Crystal & Space group & Functional & Result & measured \\
\hline
Rb2Tl2Te2S & C2/m & r2SCAN+rVV10 & real permittivity ε′ at 633 nm 4.6; imaginary permittivity ε″ at 633 nm 3.5 & - \\
Ba$_{2}$CaB$_{6}$O$_{12}$ & R-3, rhombohedral & HSE06 & theoretical band-gap energy 6.83 eV & optical gap 6.97 eV (single crystal, UV transmission cutoff) \\